Crystal; Space group; Method; Mean atomic volume [Å3/atom]; measured
InScO3; R3c; DFT-PBE; 12.6; -
defect chalcopyrite cadmium indium telluride; -; DFT (LDA); 32.8; volume 34.10 Å³/atom (diffraction)